First-principles data

[PET-OMat-S (machine-learned potential)] FePt2Ni (I4/mmm) (remark: without LO-TO splitting): highest zone-center phonon = 246 cm⁻¹
[PBEsol] Sr2TeSe2 (I4/mmm, #139) (remark: without LO-TO splitting): highest zone-center phonon = 172 cm⁻¹
[PBEsol] Ti2WRuN4 (P-6m2) (remark: without LO-TO splitting): highest zone-center phonon = 652 cm⁻¹
[PET-OMAD-S+D3(BJ) (machine-learned potential)] Ga3InS4 (R3m, #160) (remark: without LO-TO splitting): highest zone-center phonon = 353 cm⁻¹
[r²SCAN+D3(BJ)] C6H4IN3 (Fdd2) (remark: without LO-TO splitting): highest zone-center phonon = 3198 cm⁻¹
[MACE-MPA-0 (machine-learned potential)] AlPt3CuTi (Amm2, #38) (remark: without LO-TO splitting): highest zone-center phonon = 296 cm⁻¹
[PBEsol] Al8P5As3 (Pm, #6) (remark: without LO-TO splitting): highest zone-center phonon = 448 cm⁻¹
[r2SCAN] CuTiZr (Cmmm, #65) (remark: without LO-TO splitting): highest zone-center phonon = 254 cm⁻¹
[PBEsol] wolframite-type WMgO4 (P2/c, #13), under uniaxial strain of +0.75% in the [100] direction (remark: without LO-TO splitting): highest zone-center phonon = 899 cm⁻¹; vs experiment: unstrained WMgO4 (P2/c): highest zone-centre phonon 917 cm⁻¹ (Raman spectroscopy)
[Stillinger-Weber (force field)] HgCd4SSe4 (R3m) (remark: without LO-TO splitting): highest zone-center phonon = 358 cm⁻¹
[MACE-MPA-0 (machine-learned potential)] TaW8 (I4/mmm) (remark: without LO-TO splitting): highest zone-center phonon = 197 cm⁻¹
[LDA] VPdCoNi (Pmmm) (remark: without LO-TO splitting): highest zone-center phonon = 269 cm⁻¹
[r2SCAN] Ca2NCl (R-3m) (remark: without LO-TO splitting): highest zone-center phonon = 439 cm⁻¹
[PBEsol] CuCoO4 (I41md, #109) (remark: without LO-TO splitting): highest zone-center phonon = 706 cm⁻¹
[HSE06] WAu4 (I4/m) (remark: without LO-TO splitting): highest zone-center phonon = 151 cm⁻¹
[PET-MAD-S 1.6 (machine-learned potential)] Cu4YLi (F-43m, #216) (remark: without LO-TO splitting): highest zone-center phonon = 327 cm⁻¹
[PBEsol] BaSiS3 (C2/m, #12) (remark: without LO-TO splitting): highest zone-center phonon = 580 cm⁻¹
[PBEsol] PuOs2Ge2 (I4/mmm) (remark: without LO-TO splitting): highest zone-center phonon = 274 cm⁻¹
[optB88-vdW] PtMoHf2 (P4/mmm, #123) (remark: without LO-TO splitting): highest zone-center phonon = 194 cm⁻¹
[MACE-MPA-0 (machine-learned potential)] Ag2Ni5Sb (I4/mmm, #139) (remark: without LO-TO splitting): highest zone-center phonon = 210 cm⁻¹
[optPBE-vdW] Hg2CdSTe2 (I-4m2) (remark: without LO-TO splitting): highest zone-center phonon = 197 cm⁻¹
[PET-OMAD-S+D3(BJ) (machine-learned potential)] SrCs2Te2 (Ibam, #72) (remark: without LO-TO splitting): highest zone-center phonon = 178 cm⁻¹
[PET-OMat-S (machine-learned potential)] Sn2Li2Y (P4/nmm, #129) (remark: without LO-TO splitting): highest zone-center phonon = 504 cm⁻¹
[HSE06] AgScSi2 (P4/nmm, #129) (remark: without LO-TO splitting): highest zone-center phonon = 321 cm⁻¹
[LDA] FePd6Cu (P4/mmm) (remark: without LO-TO splitting): highest zone-center phonon = 245 cm⁻¹
[PET-OMat-S (machine-learned potential)] HfTi3C2N2 (R-3m) (remark: without LO-TO splitting): highest zone-center phonon = 703 cm⁻¹
[GFN1-xTB (tight binding)] Ag9Cu (P4/m) (remark: without LO-TO splitting): highest zone-center phonon = 163 cm⁻¹
[rVV10] CoCuSe2 (P-4m2, #115) (remark: not the ground state; without LO-TO splitting): highest zone-center phonon = 238 cm⁻¹
[SevenNet-l3i5 (machine-learned potential)] Mn2CrSi (I4/mmm) (remark: doubtful: it relaxed to a cell whose proportions differ from the given one's by over 8%; without LO-TO splitting): highest zone-center phonon = 354 cm⁻¹
[PBEsol] SnIn2C (P63/mmc, #194) (remark: without LO-TO splitting): highest zone-center phonon = 383 cm⁻¹
[PET-OMat-S (machine-learned potential)] Hg3Pb2Se2Te3 (C2/m, #12) (remark: without LO-TO splitting): highest zone-center phonon = 136 cm⁻¹
[PET-MAD-S 1.6 (machine-learned potential)] PbCu2Se2Te (Imm2, #44) (remark: without LO-TO splitting): highest zone-center phonon = 201 cm⁻¹